We ran r2SCAN meta-GGA on a (110)-oriented anti-PbCl2-type rubidium telluride surface (9.4 Å thick film) and found that its ionization potential is 3.23 eV. In the lab, Rb2Te (phase not stated) shows an ionisation energy of 3.7 eV (photoemission threshold).
We ran DFT (PBEsol) on Nb8MoRh7 [Cmmm] (far pair) and found that its shortest distance between the two Mo atoms is 4.106 Å.
We ran MS-B86bl on a neutral germanium-on-aluminum antisite in Y₃NiAl₃Ge₂ [P31m] (27-atom cell, chemical potentials of the pure elements) (remark: doubtful: it includes the strain energy of another functional's geometry) and found that its formation energy is 0.21 eV.
We ran r2SCAN meta-GGA on the (110) surface of MgZrN2 [I41/amd] (4.7 Å film) and found that its electron affinity is 3.32 eV.
We ran TM on PdNiTe [Pnma] (remark: doubtful: it includes the strain energy of another functional's geometry) and found that its formation energy is -0.30 eV per atom.
When Fr₂AgAuCl₆ [I4/mmm] is calculated with HSE06 hybrid DFT, the theoretical smallest direct gap is 1.949 eV and the hole mass (harmonic mean over directions) is 0.616 m_e.
We ran MEAM (force field) on a (101̄0)-oriented Mn₃Fe surface [P6₃/mmc] (12.7 Å thick film) and found that its surface energy is 1.61 J/m².
When a (100)-oriented MgLaIrGe₂ surface [I4̄m2] (6.2 Å thick film) is calculated with BEEF-vdW (remark: doubtful: it includes the strain energy of another functional's geometry), the surface energy is 1.29 J/m².
We ran DFT (PBEsol) on the (100) surface of SrPd4In6 [I-42m] (10.5 Å film) and found that its work function is 4.21 eV.
We ran rev-vdW-DF2 on zirconium molybdate (ZrMo₂O₈) [P3̄m1] and found that its volume is 16.2 Å³ per atom. In the lab, ZrMo2O8 (C2/c) shows a volume of 13.00 Å³/atom (diffraction).
We ran r2SCAN+D3(BJ)-ATM on silicon replacing arsenic in Sr₂YAsO₆ [R3̄] (substituted fraction x = 1/4) and found that its substitution energy is -2.17 eV.
When a (101̄0)-oriented K₂Mg₂Si₂O₇ surface [P3̄1m] (13.2 Å thick film) is calculated with DFT (PBEsol), the surface energy is 0.76 J/m².
When a (100)-oriented Ta₄Ir surface [I4/m] (10.7 Å thick film) is calculated with r2SCAN meta-GGA, the surface energy is 2.88 J/m².
We ran WC on a (001)-oriented HoAu₂ surface [I4/mmm] (4.5 Å thick film) and found that its spin polarisation near the Fermi level is -96.21 % and its largest spin moment on one atom is 3.518 μB.
We ran HSE06 hybrid DFT on a (001)-oriented Ti₃V surface [Cmcm] (8.5 Å thick film) and found that its theoretical band gap is 0.00 eV.
When Ca2Mg5As3N2 [I4/mmm] is calculated with HSE12s, the density of states within about 0.4 eV of the Fermi level is 0.435 states/eV per atom.